Compound, Space group, Case, experiment, Method, Volume [Å³ per atom]
SiC (silicon carbide), "R3m, no. 160", -, SiC (P3m1): volume = 10.33 Å³/atom (diffraction), GFN1-xTB (tight binding), 12
Cu-Al compound Cu3Al2, "C2/m, no. 12", "(001) biaxial strain, ε = +0.5%", -, RPBE, 13
hafnium zirconium nitride (HfZr2N3), "P-3m1, no. 164", -, -, optB88-vdW, 12
SnSF2, "P4/mmm, no. 123", -, -, WC, 21
yttrium scandium indium nitride (YScInN3), "P-3m1, no. 164", "ordered, space group P-3m1, 0% unlike pairs", -, GGA-PBEsol, 13
ScAg3C, Pm-3m, -, -, DFT-LDA, 15
Al-Ta-Ru-Co compound AlTaRuCo5, "Pmm2, no. 25", -, -, GGA-PBEsol, 12
Co-Ni-Al compound CoNi3Al4, "P4/mmm, no. 123", at 6 GPa, -, rSCAN, 11
lithium lanthanum tin phosphide (LiLaSnP2), "Pmmm, no. 47", -, -, PET-OMat-S (machine-learned potential), 21
Nb2CN, P4/mmm, -, -, DFT-LDA, 11
indium gallium telluride (InGaTe2), "P-6m2, no. 187", -, -, PBE+D3, 34
ScAlCO, "R-3m, no. 166", -, "volume = 11.55 Å³/atom (293 K, diffraction)", DFT-LDA, 11